| Crystal | Symmetry | System | Functional | Calculated minimum vertical band gap [eV] | experimental value |
|---|---|---|---|---|---|
| HBr phase III | No. 36 | - | SCAN0 | 7.024 | - |
| Ag2B2SeTe3 | C2 | - | AM05 | 1.016 | - |
| AlSI | C2/m | - | DD-r2SCANH | 3.584 | - |
| Ag2ZnO2 | Ibam | - | HSE06 | 1.697 | - |
| MgCdSe₂ | No. 26 | - | r²SCAN | 2.132 | - |
| K₂MgGeSe₄ | No. 121 | +3.6% biaxial strain in the (110) plane | HSE06 | 2.950 | - |
| InPO₄ | No. 141 | - | HSE06 | 5.160 | - |
| CsRbLi₂BrCl₃ | No. 8 | - | r²SCAN | 5.220 | - |
| C₂F₆S | No. 11 | at 1 GPa | HSE06+D3(BJ) | 6.924 | - |
| HfZr₂PbO₈ | No. 121 | at 10 GPa | r2SCANh | 3.632 | - |
| GeSi₇ | No. 25 | +3% uniaxial strain along [001] | PBEsol | 0.672 | - |
| 4H-ZnS | - | +0.8% uniaxial strain along [0001] | PBEsol | 2.078 | unstrained ZnS (4H, P63mc): band gap 3.85 eV |
| AlB₂N₃ | No. 119 | at 3 GPa | HSE06 | 5.015 | - |
| CdAlGaSe3Te | P1 | +3% biaxial strain in the (100) plane, other dimensions held | PBEsol | 1.458 | - |
| chalcostibite CuSbS2 | Pnma | -0.8% uniaxial strain along [010] | r²SCAN | 1.059 | unstrained CuSbS2 (Pnma): smallest direct gap 1.45 eV (powder, diffuse reflectance) |
| InHCl₂ | No. 166 | - | HSE06 | 4.298 | - |